compound	symmetry	case	observed	method	remark	result
Bi4Se2S	R-3m	-	-	r2SCAN+D4	-	shear modulus G 17 GPa; Young's modulus E 44 GPa
Ag2SnSe3	Cc	-	-	r2SCAN+rVV10	-	magnetic moment per atom 0.0 μB/atom
wurtsalt ZnZrN2	P3m1	-	-	HSE06+D3	-	formation enthalpy -1.1 eV atom⁻¹
Sr2InGe3(10-12) surface	P3m1	-	-	r²SCAN	-	surface energy per unit area 0.5 J/m2
olivine Cd2GeO4	-	-	-	derived from a search for surface states (r2SCAN)	may differ on a face or cut of like energy	surface band gap as a percentage of the bulk gap at the semi-local level 95 %
Fe4Ni3(221) surface	P-1	-	-	r²SCAN	-	O adsorption energy (r2SCAN) -1.067 eV
YGa3N4	Cm	-	-	DD-RSH-CAM with spin-orbit coupling	-	calculated DD-RSH-CAM direct–fundamental gap difference Eg,dir − Eg 0.28 eV
Ag4TeS5	P-1	-	-	r2SCAN+rVV10	-	shear modulus G 8 GPa; Young's modulus E 22 GPa
LiLa(CN2)2	P21/m	-	-	r2SCAN+rVV10	-	cell volume per atom 13 Å3/atom
CuCd2AlTe4	Pmn21	-	-	HSE	-	calculated Eg (direct) 1.85 eV; calculated electronic band gap Eg with SOC included 1.61 eV
Sr2CuFeO6	Fm-3m	-	-	r²SCAN	-	formation enthalpy -1.9 eV atom⁻¹
Al2SnO5	Cmcm	interstitial Fe	-	r2SCAN, against HSE06's band edges	-	donor ionization energy ΔED from the conduction band edge 0.45 eV; acceptor transition level relative to the valence band maximum 4.65 eV; trap depth of the deepest defect level, relative to the nearest band edge 1.94 eV
Zr16GeSi7	I422	-	-	r²SCAN	-	K0 131 GPa
YMoN3(100) surface	Pna21	-	-	r²SCAN	-	surface energy per unit area 1.4 J/m2
Sr6Cu3N5	P42mc	-	volume = 19.63 Å³/atom (diffraction)	r²SCAN	-	cell volume per atom 19 Å3/atom
alpha-MoO3	-	-	MoO3 (orthorhombic alpha-MoO3, Pnma): smallest direct gap = 3.2 eV (nanostructure, diffuse reflectance spectroscopy)	HSE	-	calculated Eg (direct) 4.27 eV